First-principles data

face-centered cubic niobium
functional: PBEsol
DOS within ~0.2 eV of EF: 1.525 states/eV per atom
avg. Fermi velocity vF: 5.012 10⁵ m/s

MoSSe (P63mc, no. 186), under uniaxial strain of +0.8% in the [1-100] direction
functional: HSE06@PBE
theoretical electronic band gap: 1.1 eV
experiment: MoSSe (P3m1): band gap 1.96 eV (film, 1 layer, 13 K, scanning tunnelling spectroscopy)

AuSbO2 (R-3m, no. 166)
functional: MACE-MPA-0 (machine-learned potential)
average volume per atom: 18 Å³/atom

WNb3S8 (P-6m2), +2% biaxial strain in the (0001) plane
functional: GFN1-xTB (tight binding)
average volume per atom: 17 Å³/atom

RbCoW2O8 (C2/m, no. 12)
functional: r2SCAN
magnetization M: 0.3 μB per atom

In2GaAl2Sb5 (Cm, no. 8)
functional: rSCAN
average electron effective mass: 0.05 m₀

SrCoNO2 (P4/mmm, no. 123), under uniaxial strain of +1.6% in the [110] direction
functional: PBEsol
lattice constant a: 4.019 angstrom
c-axis lattice parameter: 3.428 angstrom
density: 5.777 g cm⁻³
mean nearest-neighbour distance: 2.018 angstrom
shortest center-to-vertex distance in the Co coordination polyhedron: 1.714 angstrom
longest center-to-vertex distance in the Co coordination polyhedron: 1.714 angstrom

CdSn2CuO4 (P4mm, no. 99), at 1 gigapascals
functional: rev-vdW-DF2
relative volume change: -3.111 %

Cs2YAgF6 (Fm-3m), +4.5% biaxial strain in the (110) plane, other dimensions held
functional: PBE
remark: doubtful
mh* (harmonic average over directions): 2.452 m₀

Na3SbO3 (I-43m), at 3 GPa
functional: PBEsol
lattice constant a: 9.289 angstrom
density: 3.957 g cm⁻³
mean nearest-neighbour distance: 2.122 angstrom
shortest center-to-vertex distance in the Sb coordination polyhedron: 1.954 angstrom
longest center-to-vertex distance in the Sb coordination polyhedron: 1.954 angstrom
relative volume change: -5.831 %

WTiO4 (Cmmm, no. 65)
functional: PBE
average volume per atom: 11 Å³/atom

Sr3SSe2 (P-6m2, no. 187)
functional: PBE
average volume per atom: 30 Å³/atom

MgZn3S2Se2 (P3m1, no. 156)
functional: PBE
lattice constant a: 3.989 angstrom
c-axis lattice parameter: 13.12 angstrom
density: 4.066 g cm⁻³
mean nearest-neighbour distance: 2.427 angstrom
shortest center-to-vertex distance in the Se coordination polyhedron: 2.461 angstrom
longest center-to-vertex distance in the Se coordination polyhedron: 2.517 angstrom

Ni2SeO (P4/mmm, no. 123)
functional: PBE
magnetization M: 0.3 μB per atom

Ba2SrTi3O9 (Pmm2, no. 25)
functional: MACE-MPA-0 (machine-learned potential)
remark: without LO-TO splitting
ω_max(Γ): 751 cm⁻¹

Pb3Si5 (P3m1, no. 156)
functional: PBE
ΔHf: 0.3 eV per atom

GeBi2Te4, nanosheet, biaxially strained in plane by +1%
functional: HSE06
remark: doubtful
electron affinity χ: 4.4 eV

ScTaO4 (P-4m2)
functional: PBE
ΔHf: -3.0 eV per atom

MgPbZn3S5 (R3m), on the lattice of MgCdZn3S5
functional: rSCAN
average electron effective mass: 1.06 m₀

Fe3TlSn (Pnma, no. 62)
functional: PBE
magnetization M: 1.4 μB per atom

NiAs-type molybdenum mononitride (P63/mmc, no. 194), biaxially strained by +2.25% in the (11-20) plane, cell otherwise fixed
functional: r2SCAN
DOS within ~0.2 eV of EF: 0.500 states/eV per atom
avg. Fermi velocity vF: 6.674 10⁵ m/s
strain energy per atom: 27.38 meV per atom
mean in-plane stress σ∥ (positive = tensile): 18.76 GPa

ZrVCN (P4/mmm, no. 123), in the unit cell of ZrNbCN
functional: MACE-MPA-0 (machine-learned potential)
K0: 175 GPa

rutile iridium oxide, biaxially strained by -1.5% in the (001) plane
functional: vdW-DF-C09
remark: without LO-TO splitting
ω_max(Γ): 804 cm⁻¹
experiment: unstrained IrO2 (rutile, P42/mnm): highest zone-centre phonon 752 cm⁻¹ (Raman scattering)

PtSSe (C2/m), +1.5% biaxial strain in the (010) plane
functional: PBE+D3(BJ)
strain energy per atom: 3.329 meV per atom
mean in-plane stress σ∥ (positive = tensile): 1.907 GPa

KLiSe (P4/nmm, no. 129), under uniaxial strain of -0.8% in the [100] direction
functional: PBEsol
low-frequency dielectric constant: 8

CuAu-ordered InGaSb2 (P-4m2, no. 115)
functional: PBEsol
remark: doubtful
arithmetic mean of the Voigt and Reuss shear moduli: 23.06 GPa
Young's modulus (Voigt–Reuss–Hill average): 59.62 GPa
C11: 79.26 GPa
C12: 27.75 GPa
C13: 36.57 GPa
C33: 71.67 GPa

LiInBiCl (P-6m2, no. 187)
functional: PBE
remark: doubtful
DOS within ~0.2 eV of EF: 0.890 states/eV per atom

TiTa2Si6 (C222, no. 21)
functional: PBEsol
DOS within ~0.2 eV of EF: 0.234 states/eV per atom

Ni4AgCuSn2 (P4/mmm, no. 123)
functional: PBE
DOS within ~0.2 eV of EF: 0.597 states/eV per atom

KCuHgI4 (P222, no. 16)
functional: MACE-MPA-0 (machine-learned potential)
remark: without LO-TO splitting
ω_max(Γ): 123 cm⁻¹

Bi2Te2S (R-3m, no. 166), biaxially strained by +3.6% in the (0001) plane, cell otherwise fixed
functional: LDA
theoretical electronic band gap: 0.0 eV
experiment: unstrained Bi2Te2S (R-3m): band gap 0.22 eV (polycrystal, from the Seebeck coefficient against temperature)

Mo3ReS8 (P-6m2, no. 187), biaxially strained by -1.2% in the (0001) plane
functional: GFN1-xTB (tight binding)
remark: doubtful: it relaxed to a cell whose proportions differ from the given one's by over 8%
DOS within ~0.4 eV of EF: 0.215 states/eV per atom
strain energy per atom: 3.145 meV per atom
mean in-plane stress σ∥ (positive = tensile): -2.377 GPa